Calculated properties

crystal; symmetry; system; functional; remark; result; experiment
SrPdCuGe2; I-4m2, no. 119; at a pressure of 4 GPa; PBEsol; without LO-TO splitting; highest zone-center phonon 230 cm⁻¹; -
Cd2PbSTe2; P3m1, no. 156; -; PBEsol+D3(BJ); -; calculated band gap 0.34 eV; -
Ir2SbAsSe2; P2_1, no. 4; ε_[001] = -2.25%, uniaxial; r²SCAN; -; "energy relative to the unstrained cell 9.017 meV/atom; uniaxial stress, positive in tension -6.860 GPa"; -
Ba2ZnSeO6; Fm-3m, no. 225; +2.4% biaxial strain in (001), no Poisson relaxation; HSE06; -; calculated band gap 1.13 eV; -
RaSnCl3F3; P1, no. 1; -; r2SCAN+SOC; -; formation energy -2.55 eV per atom; -
In2GaPSb2; P-4m2; -; SOGGA11; -; volume 30.2 Å³ per atom; -
WNi6Zn; P4/mmm, no. 123; +1% equibiaxial strain in (001); r²SCAN; -; "density of states within about 0.2 eV of the Fermi level 0.266 states/eV per atom; energy relative to the unstrained cell 2.028 meV/atom; mean in-plane stress, positive in tension 2.805 GPa"; -
CaPdGa2Ge; I4mm, no. 107; -; MACE-MPA-0 (machine-learned potential); -; formation energy -0.60 eV per atom; -
ZrNbMo; P3m1, no. 156; -; PET-OMAD-S (machine-learned potential); -; volume 17.8 Å³ per atom; -
calcium-intercalated graphite (CaC6); -; -; PBEsol; -; "resistivity from phonons at 300 K (in the basal plane) 14.05 μΩ cm; resistivity from phonons at 300 K (along c) 51.58 μΩ cm; electron-phonon coupling constant λ 0.796; electrons' mean free path at 300 K 7.180 nm"; resistivity = 46 μΩ cm (in the basal plane, 300 K, dc four-probe), electron–phonon coupling constant = 0.6 (by McMillan's formula, McMillan formula)
WHfMoO6; P312, no. 149; -; rMS-RPBEl; -; formation energy -2.04 eV per atom; -
Sr2Sb2O5; C2/m, no. 12; -; N12; -; static dielectric constant 16.7; -
Sn2PtS4Se2; C2/m, no. 12; +1% biaxial strain in (100), no Poisson relaxation; rMS-RPBEl; -; calculated band gap 0.76 eV; -
η-AuSn4; Ccce, no. 68; ε_[001] = +0.8%, uniaxial; HSE06; -; volume 25.5 Å³ per atom; unstrained AuSn4 (Aea2): volume = 24.84 Å³/atom (diffraction)
VTiSiC3; P3m1; +1.2% shear strain between [11-20] and [1-100]; WC; -; "density of states within about 0.2 eV of the Fermi level 0.433 states/eV per atom; energy relative to the unstrained cell 0.524 meV/atom; shear stress 1.203 GPa"; -
Ag2SbS3; Imm2; -; PBEsol; -; lowest optical phonon at the zone centre (negative if imaginary) 34.63 cm⁻¹; -